Calculated properties

In$_3$AuSb$_4$ (I$\bar{4}$2m) by HSE → average volume per atom 33.6 Å³ per atom
orthorhombic PtSi, under biaxial strain of +3% in the (100) plane by r²SCAN → average volume per atom 15.6 Å³ per atom [experimental value: unstrained PtSi (Pnma): volume 14.95 Å³/atom (diffraction)]
ordered Ta$_{1.5}$Nb$_{0.5}$WZn (I4mm) by HSE → average volume per atom 16.5 Å³ per atom
ordered Ag$_2$GeSTe$_{1.5}$Se$_{0.5}$ (P1) by GGA-PBEsol → average volume per atom 26.1 Å³ per atom
YTaC$_2$ (R$\bar{3}$m) by TM → average volume per atom 13.0 Å³ per atom
ZrNi2Si2 (I4/mmm) by PET-OMat-S (machine-learned potential) → average volume per atom 13.8 Å³ per atom [experimental value: volume 13.61 Å³/atom (diffraction)]
CdInSbTe (R3m) by DFT-LDA → average volume per atom 33.0 Å³ per atom
BeZn$_2$CdSe$_4$ (P$\bar{4}$2m) by r²SCAN → average volume per atom 22.6 Å³ per atom